First-principles data

Task: estimate the r2SCAN+D4 result for SiO2 (No. 182).
Answer: volume 15.5 Å³/atom
In the lab, SiO2 (P3121) shows a volume of 12.58 Å³/atom (diffraction).

Task: estimate the vdW-DF2 result for Ir5Pt (Cmmm).
Answer: volume 16.1 Å³/atom

Task: estimate the HSE06 result for InAl5As3Bi3 (No. 156) (lattice parameters set to InAl5As3Sb3 values).
Answer: calculated band gap 0.37 eV

Task: estimate the rVV10 result for Ca2GeI6 (No. 166) (remark: doubtful).
Answer: hole mass (harmonic mean over directions) 2.246 m_e

Q: What does LDA give for VSe2 (No. 166)?
A: The magnetic moment is 0.00 μB/atom.

Q: What does r2SCAN give for ZnAlSiN3 (No. 4) (remark: without LO-TO splitting)?
A: The highest zone-center phonon is 908 cm-1.

Task: estimate the LDA result for WOF3 (No. 63) (under biaxial strain of +1.6% in the (100) plane).
Answer: density of states within about 0.2 eV of the Fermi level 0.864 states/eV per atom

Q: What does SG4 give for Ir2PtNi (No. 47)?
A: The volume is 13.5 Å³/atom.